DFT results

## monoclinic KSbP₂S₆ (#4)
hybrid DFT (HSE06) results
calculated min. direct gap: 3.17 eV
calculated band gap including spin-orbit coupling: 3.09 eV
experiment: optical gap = 2.9 eV (give or take 0.1, at room temperature, by diffuse reflectance, on a powder), band gap = 2.9 eV (powder, 295 K, UV-vis diffuse reflectance)

## orthorhombic Hf₃ZnN(011) (#63)
DFT (r2SCAN) results
E_surf: 2.09 J m⁻²

## Ta2Se (P4/nmm)
r2SCAN+D4 results
D_calc: 12.79 g/cm³
energy relative to competing phases: -3 meV atom⁻¹
DOS at the Fermi level: 0.64 per eV per atom

## rhombohedral Nb₃N₂(11-26) (#167)
DFT (r2SCAN) results
work function Φ: 3.46 eV

## orthorhombic HfMoNi₆(001) (#25)
DFT (r2SCAN) results
remark: on the second side of (001), next to Ni
kinetic barrier to dissociation of surface-bound H₂ with the r2SCAN meta-GGA: 0.01 eV
r²SCAN transition state energy for dissociative chemisorption of H₂: -0.58 eV

## orthorhombic Sr₂CuO₃ (#71)
r2SCAN+U+rVV10 results
D_calc: 5.54 g/cm³
energy relative to competing phases: -37 meV atom⁻¹

## monoclinic CsYW₂O₈ (#15)
DFT (r2SCAN) results
calculated band-gap energy: 3.92 eV

## BiSb3S6 (Pmc21)
r2SCAN+rVV10 results
D_calc: 5.15 g/cm³
energy relative to competing phases: 4 meV atom⁻¹
cohesive energy per atom: 3.29 eV atom⁻¹

## zinc-blende BeS (#216)
DFT (r2SCAN) results
volume: 14.4 Å^3/atom

## monoclinic RbCuPdSe₅ (#11)
DFT (r2SCAN) results
E_form: -0.51 eV atom⁻¹

## trigonal NaNb₆Te₈ (#147)
r2SCAN+rVV10 results
incompressibility: 71 GPa

## cubic Mg₆HfO₈ (#225)
an optimally tuned hybrid with spin-orbit coupling results
calculated band-gap energy: 7.54 eV

## orthorhombic Ta₄MoFe (#65)
DFT (r2SCAN) results
volume: 16.4 Å^3/atom

## Sr3Al3TaSi2O14 (P321)
hybrid DFT (HSE06) results
calculated min. direct gap: 6.46 eV
calculated band gap including spin-orbit coupling: 6.37 eV

## cubic Pd₃Bi₂S₂ (#199)
r2SCAN+rVV10 results
calculated band-gap energy: 0.00 eV

## ThCu4Al8 (I4/mmm)
r2SCAN+rVV10 results
volume: 15.3 Å^3/atom